DyMn4Al8 (I4/mmm): calculated and measured properties

Lattice constant a: measured: 8.854 Å (diffraction) | calculated: GGA-PBE 8.832 Å
Lattice constant c: measured: 5.099 Å (diffraction) | calculated: GGA-PBE 5.028 Å